DFT results

Calculations on klockmannite copper(II) selenide with PBE+D3 yield a V/N of 19.6 Å3/atom. Experiment gives it a volume of 19.31 Å³/atom (diffraction).